DFT (PBEsol) predicts that Mg2ZnO3 (I4/mmm) (-2.4% uniaxial strain along [110]) has a calculated smallest direct gap of 3.334 eV.
MACE-MPA-0 (machine-learned potential) predicts that ZnCN$_{2}$ (I-42d, No. 122) has a volume of 13.6 Å³ per atom. When it is measured, the volume is 13.16 Å³/atom (293 K, diffraction).
DFT (r2SCAN) gives K3F2Br (Immm) (+4.5% uniaxial strain along [100], other dimensions held) a mean distance to the nearest neighbour of 2.733 Å, a shortest distance from Br to its first shell of neighbours of 3.454 Å and a longest distance from Br to its first shell of neighbours of 3.590 Å.
DFT (PBEsol) gives Na4Ag2Br5Cl (Cmmm) a formation energy of -1.25 eV per atom.
vdW-DF-cx predicts that Na$_{2}$Ag$_{2}$Cl$_{3}$Br (P4/mmm, No. 123) has a volume of 22.1 Å³ per atom.
DFT (r2SCAN) predicts that wurtzite InN (-0.8% uniaxial strain along [11-20]) has a lowest optical phonon at the zone centre (negative if imaginary) of 85.85 cm⁻¹.
PET-MAD-S 1.6 (machine-learned potential) gives LaNi$_{2}$PO (Cmcm, No. 63) a volume of 13.6 Å³ per atom.
DFT (PBEsol) predicts that BaAu (P63/mmc) has an elastic constant C33 of 18.87 GPa, an elastic constant C44 of 4.02 GPa, a highest zone-centre vibration of the computed cell of 114.9 cm⁻¹, a Poisson's ratio (Hill average) of 0.336, a longitudinal speed of sound in a polycrystal of 2.094 km/s and a transverse speed of sound in a polycrystal of 1.040 km/s.
PBEsol+D3(BJ) gives SrAgAsO$_{4}$ (Cmcm, No. 63) (remark: doubtful: it includes the strain energy of another functional's geometry) a formation energy of -1.63 eV per atom.
vdW-DF-C09 predicts that LaH$_{2}$I (R-3m, No. 166) (+4.5% shear strain between [11-20] and [1-100]) (remark: without LO-TO splitting) has a highest zone-center phonon frequency of 1103 cm⁻¹.
DFT (r2SCAN) gives MoAg (Amm2) an electron-phonon coupling constant λ of 0.583 and an electrons' mean free path at 300 K of 2.942 nm.
hybrid DFT (HSE06) predicts that CsAg2ScP2O8 (P-3m1) has a calculated smallest direct gap of 4.192 eV.